Tl2Ge2Se5 (C2/c): theory against experiment

Density: calculated: r2SCAN+rVV10 6.06 g/cm³; HSEsol 6.07 g/cm³ | expt.: 6 g/cm³ (Tl4Ge4S10 type, X-ray density, X-ray diffraction)
Volume: calculated: HSEsol 28.86 Å³/atom; r2SCAN+rVV10 28.87 Å³/atom | expt.: 29.15 Å³/atom (diffraction)